According to HSE06 hybrid DFT, La2RhNiB2N2 [P-4m2, no. 115] has a mean atomic volume of 13 Å³ per atom. According to DFT (PBEsol), Cs2SnBrCl3I2 [Fmm2, no. 42] has a mean atomic volume of 36 Å³ per atom. At the DFT (PBEsol) level, LiSrCuF6 [P312, no. 149] (+2.25% [1-100] uniaxial strain) shows a mean atomic volume of 13 Å³ per atom. At the r2SCAN meta-GGA level, Ga3AlPSb3 [Cm, no. 8] (ε_biax = -1% in the (010) plane) (remark: without LO-TO splitting) shows an ω_max(Γ) of 400 cm^-1. According to DFT (PBEsol), Ta5Ru [C2/m, no. 12] (-3% [010] uniaxial strain) has a mean atomic volume of 17 Å³ per atom. According to HSE06 hybrid DFT, alpha-quartz SiO2 [P3221] has a calculated minimum direct energy gap of 8.082 eV. When SiO2 (P42/mnm) is measured, the optical gap is 8.75 eV (single crystal, 290 K, optical absorption threshold). At the DD-PBE0 level, Zn4SSe2Te [Pmm2, no. 25] (+2.4% shear, axes [100] and [010]) shows a calculated minimum direct energy gap of 2.006 eV. According to HSE06 hybrid DFT, HfPt3S8 [P-3m1, no. 164] has a calculated minimum direct energy gap of 1.790 eV.